Simulation summary

Experiment gives bulk TaNO (P21/c) a smallest direct gap of 2.67 eV (powder, optical). According to DFT-PBE, the (001) surface of beta-TaNO (space group P21/c) (5.1 Å film) has a computed smallest direct gap of 1.872 eV.
At the DFT-PBE level, a V_{C}^0 center (site 3 of 4) in SnSi5C6 (space group R3, No. 146) (24-atom cell) (remark: doubtful) shows a net spin moment of the cell of 0.125 μB and a largest spin moment on one atom of 0.041 μB.
Experiment gives AgCl (Fm-3m) an electron affinity of 3 eV. At the DFT-PBE level, the (10-10) face of silver monochloride (AgCl) (space group P63mc, No. 186) (3.6 Å film) shows an electron affinity of 3.67 eV.
At the DFT-PBE level, a Zn_{Cu} center (site 1 of 2) in dhcp copper (25% Zn) shows a lattice constant a of 2.616 Å, a lattice constant c of 8.473 Å and a mean distance from the doped site to its 12 nearest neighbours of 2.627 Å.
At the DFT-PBEsol level, a Li_{Ge}^0 center in SnAg4Li2Ge (space group R-3m, No. 166) (32-atom cell) (remark: doubtful) shows a density of states within about 0.4 eV of the Fermi level of 0.229 states/eV per atom.
At the SevenNet-0 (machine-learned potential) level, VTa (space group P21/m, No. 11) shows a volume of 16.1 Å³ per atom.
At the PET-OMat-S (machine-learned potential) level, the (110) surface of TiHfCN (space group P4/mmm) (4.5 Å film) shows a surface energy of 1.38 J/m².
At the MACE-MPA-0 (machine-learned potential) level, Cu2NiCo (space group Pmmm, No. 47) shows a bulk modulus of 157 GPa.
According to DFT (LDA), a Nb_{Zr} center in C15 Zn2Zr (1 in 8) has a density of states within about 0.4 eV of the Fermi level of 0.947 states/eV per atom.
At the DFT-PBEsol level, a neutral Al vacancy (next to 4 As) in GaAl3PAs3 (space group Pm) (32-atom cell, from the pure elements) shows a defect formation energy of 3.85 eV.
According to r²SCAN+D3(BJ), As substituting for S (site 3 of 3) in WMo3S3Se5 (space group P3m1) (1 in 9) has a substitution energy of 1.77 eV.
According to DFT-PBEsol, a neutral C vacancy (5-fold site) in Ti4C3 (space group C2/m) (under +3% of biaxial strain in the (10-10) plane, 28-atom cell) has a mean outward shift of the defect site's first shell of neighbours of 0.018 Å and a largest shift of a host atom of 0.323 Å.
At the DFT-PBE level, a thin (001)-oriented layer of LaSrI4 (about 9 Å thick, with P for the outermost I) (remark: doubtful) shows a density of states within about 0.2 eV of the Fermi level of 0.608 states/eV per atom.
At the DFT-PBEsol level, a V_{Al}^0 center in full-Heusler AlFeCo2 (32-atom cell) shows a mean outward shift of the defect site's first shell of neighbours of -0.069 Å and a largest shift of a host atom of 0.069 Å.
According to WC, tetragonal double perovskite GaSr2SbO6 (100) (11.0 Å film) has an electron affinity of 4.91 eV.
At the DFT (r2SCAN) level, a neutral Te vacancy (next to 3 Cr) in MoCrTe4 (space group P-6m2) (24-atom cell) shows a density of states within about 0.4 eV of the Fermi level of 0.238 states/eV per atom, a spin polarisation near the Fermi level of 20.20 %, a net spin moment of the cell of 10.04 μB and a largest spin moment on one atom of 3.117 μB.